Simulation summary

zinc zirconate (ZnZrO₃) in R3c was studied in MACE-MPA-0+D3(BJ) (machine-learned potential), where its E_form equals -2.7 eV atom⁻¹. O3-nickel dioxide (initial structure: C2/m) was studied in PBE+D3(BJ), where its calculated minimum vertical band gap equals 1.078 eV. When TiO2 (P42/mnm) is measured, the volume is 10.41 Å³/atom (diffraction). TiO2 in P3221 was studied in GGA-PBEsol, where its atomic volume equals 20 Å^3/atom. Within r²SCAN, Sn3Ta3C4Ge2 in P3m1 (remark: doubtful: it includes the strain energy of another functional's geometry) is found to have an E_form of 0.5 eV atom⁻¹. Se5 V2 in I4/mmm was studied in GGA-PBEsol, where its cell parameter a equals 6.387 Å, its c-axis lattice parameter equals 11.48 Å, its ρ equals 3.523 g/cm^3, its average nearest-neighbor distance equals 2.303 Å, its shortest center-to-vertex distance in the Se coordination polyhedron equals 2.252 Å and its largest Se–ligand distance in the first coordination shell equals 2.341 Å. C1 Ge1 Pb1 Si1 in P3m1 (ε_biax = -3.6% in the (0001) plane, all other strains zero) was studied in GGA-PBE (remark: doubtful: it includes the strain energy of another functional's geometry), where its strain energy equals 86.04 meV atom⁻¹. Within WC, Al2 Ga1 in I4/mmm is found to have a density of electronic states g(E) within roughly 0.2 eV on either side of the Fermi level of 0.401 states/eV per atom. As3 Ga2 In4 P3 in Cm (under uniaxial strain of +1% in the [001] direction) was studied in r²SCAN, where its cell parameter a equals 13.73 Å, its lattice parameter b equals 4.117 Å, its c-axis lattice parameter equals 11.86 Å, its ρ equals 5.037 g/cm^3, its average nearest-neighbor distance equals 2.464 Å and its shortest center-to-vertex distance in the P coordination polyhedron equals 2.366 Å. Al2 Zn1 in P3̄m1 was studied in GGA-PBEsol, where its atomic volume equals 16 Å^3/atom. Within GGA-PBEsol, Bi2 In1 Tl1 in P4/mmm is found to have an E_form of 0.0 eV atom⁻¹. Hg2B2O5 in P-1 was studied in GGA-PBE, where its atomic volume equals 17 Å^3/atom. K2 O1 S3 Y2 in Pm was studied in GGA-PBE, where its atomic volume equals 24 Å^3/atom. As measured, Ge3N4 (phase not stated) has a formation enthalpy of -15.7 kcal/mol (298 K). β-germanium nitride was studied in GGA-PBEsol (remark: doubtful), where its E_form equals -0.2 eV atom⁻¹. An atomically thin sheet of Bi5 Sb1 Se9 was studied in HSE06@PBE, where its electron affinity equals 4.8 eV. Within GGA-PBEsol, C4 Hf3 Ta3 in P3̄m1 (at 5 GPa) is found to have a calculated band gap of 0.0 eV. Within GGA-PBEsol, Co7 Cu1 Ta4 in C2/m (-1% biaxial strain parallel to (100)) is found to have a largest Cu–ligand distance in the first coordination shell of 2.369 Å and a lattice strain perpendicular to the (100) planes of 0.745 %.